Computed values

Task: estimate the DFT-LDA result for Ga2Te5 (Cmc21).
Answer: calculated min. direct gap 0.732 eV
As measured, Ga2Te5 (I4/m) has a smallest direct gap of 1.36 eV (film, optical absorption corrected for scattering).

Task: estimate the HISS result for Ti4CoCu8Al3 (P4/mmm) (remark: doubtful: the cells may be in different spin or electronic states, so their differences needn't come from the stated change).
Answer: N(E) within ~0.4 eV of E<sub>F</sub> 0.348 states/eV per atom, spin polarization ratio near the Fermi energy 8.69 % and largest single-site spin moment (m<sub>max</sub>) 2.158 μB

Task: estimate the r²SCAN result for Zn<sub>2</sub>Hg<sub>2</sub>CdTe<sub>5</sub> (R3m, no. 160).
Answer: K<sub>0</sub> 43 GPa

Q: What does PET-OMat-S (machine-learned potential) give for Pd<sub>6</sub>MnZr (P4/mmm, no. 123) (remark: without LO-TO splitting)?
A: The highest optical phonon frequency at Γ is 193 cm-1.